monoclinic NiPd3Sb4(110) surface (P2/m) (sites: 2) was studied in the study of adsorption in the RPA (on RPBE's orbitals and structures), where its RPA site energy difference for adsorbed H (atop minus most favorable other site) equals 0.06 eV.
Within DFT-r2SCAN, tetragonal Ti4WB2HTe (I4/mcm) is found to have a cell volume per atom of 12.6 Å^3/atom.
Within DFT-HSE06, rhombohedral Mg8Zn3O11 (R-3m) is found to have a formation energy from the elements of -2.42 eV per atom.
Within r2SCAN+rVV10, trigonal Ga2AlGe3As3O18 (P321) is found to have an average electron effective mass of 0.23 m_0.
Nb4Ru4Si7 (I4/mmm) was studied in DFT-r2SCAN, where its formation energy from the elements equals -0.62 eV per atom.
Within r2SCAN+rVV10, orthorhombic GaTeI(010) surface (Pnnm) is found to have a surface energy σ of 0.11 J m-2.
cubic MgPt2Sn3 (Pn-3m) was studied in DFT-r2SCAN, where its modulus of rigidity equals 45 GPa and its tensile modulus equals 119 GPa.
Within r2SCAN+rVV10, the (011) surface of AgHgI2 (P-1) is found to have a surface energy σ of 0.19 J m-2.
triclinic La2YMgSiN5 (P-1) was studied in r2SCAN+rVV10, where its compression modulus equals 140 GPa.
trigonal MgZrCl6 (P-31c) was studied in r2SCAN+U, scaled to measurement, where its photoluminescence (PL) emission energy of divalent manganese from r2SCAN with a Hubbard U correction equals 1.88 eV.
orthorhombic Sc2S3(010) surface (Fddd) was studied in DFT-r2SCAN, where its surface energy σ equals 0.55 J m-2.
Within DFT-r2SCAN, monoclinic Ba2BiSbO6(112) surface is found to have a surface energy σ of 0.70 J m-2.
Within DFT-r2SCAN, rhombohedral ZrTe (R-3m) is found to have a cell volume per atom of 24.8 Å^3/atom. Experiment gives ZrTe (P-6m2) a volume of 23.63 Å³/atom (diffraction).
Within DFT-r2SCAN, a dilute Cu dopant in orthorhombic Mn3Co7Si2 (Immm) is found to have an E_sol(Cu) of 0.69 eV, a solution enthalpy ΔH_sol of Cu at the solid solubility limit of 0.69 eV, a relaxation volume of the Cu solute of 1.1 Å^3 and a solution enthalpy difference (at saturation minus from the element) of 0.00 eV.
orthorhombic SrZnO2 (Pnma) was studied in DFT-r2SCAN, where its formation energy from the elements equals -2.32 eV per atom.
Within a search for surface states (r2SCAN), rhombohedral Be2Ga5P5Se2 (R3m) (remark: may differ on a face or cut of like energy) is found to have a calculated energy depth to which empty surface states extend into the bandgap of 0.48 eV, a calculated energy by which filled surface states extend into the bandgap of 0.00 eV and a calculated part of the energy gap E_g taken up by surface states of 0.48 eV.
Within DFT-HSE06, rhombohedral KNbO3 (R3m) is found to have a calculated direct gap E_g^dir of 4.50 eV.
Within r2SCAN+rVV10, trigonal Zr2TiC2 (P-3m1) is found to have a net magnetization of 0.00 μ_B/atom.
Within DFT-r2SCAN, BaFeO4 (Pnma) is found to have a net magnetization of 0.00 μ_B/atom.
orthorhombic NbIr (Pmma) was studied in DFT-r2SCAN, where its volumetric mass density equals 14.85 g/cm³, its energy relative to competing phases equals 32 meV atom⁻¹, its cohesive energy (E_coh) equals 7.34 eV per atom and its D(E_F) equals 0.89 per eV per atom. Experiment gives NbIr (L1_0, P4/mmm) a density of 15.2 g/cm³.
Within DFT-r2SCAN, rhombohedral Pt4Cu3Sb (R-3m) is found to have a formation energy from the elements of -0.13 eV per atom.
majindeite (Mg2Mo3O8) was studied in r2SCAN+U, where its formation energy from the elements equals -2.29 eV per atom.
Within r2SCAN+rVV10, a dilute O dopant in cubic Sc3TaC3 (I4_132) is found to have a solution energy of O on the C site of -6.72 eV, a solution energy of O on the C site at saturation of 0.29 eV and a ΔV per O-for-C substitution of -2.5 Å^3.
Within DFT-r2SCAN, CO2 (I-42d) is found to have a compression modulus of 160 GPa. In experiments on it, the bulk modulus is 136 GPa (V (partially collapsed β-cristobalite), EOS fit to 8-65 GPa data, XRD equation of state).